Computed values

crystal, symmetry, method, net magnetic moment [μB per atom], expt.
BaCa2RuO5, Immm, r²SCAN, 0.0, -
PaH2Te, Pmmn, r²SCAN, 0.2, -
KAg4F7, "Cm, monoclinic", r²SCAN, 0.0, -
CaNiTi2O6, C2/c, r²SCAN+U, 0.2, -
Ni2HfSi, "P6_3/mmc, hexagonal", r²SCAN, 0.0, -
YCo3, "Pmmn, orthorhombic", r²SCAN, 0.0, "YCo3 (R-3m): saturation moment per atom 0.3125 μB (polycrystal, 4.2 K, magnetisation isotherms to 10 T)"
VFe2B4, "Immm, orthorhombic", r²SCAN, 0.0, -
Ti8FeNi3, P4/mmm, r²SCAN, 0.0, -
Na6HgF12, "R-3, rhombohedral", r²SCAN, 0.2, -
VFe4Co, "P4/mmm, tetragonal", r²SCAN, 1.7, -
Hf3Mn2Fe7, "R-3m, rhombohedral", r²SCAN, 0.0, -
CsCuPu2S4, "Cmcm, orthorhombic", r²SCAN, 1.2, -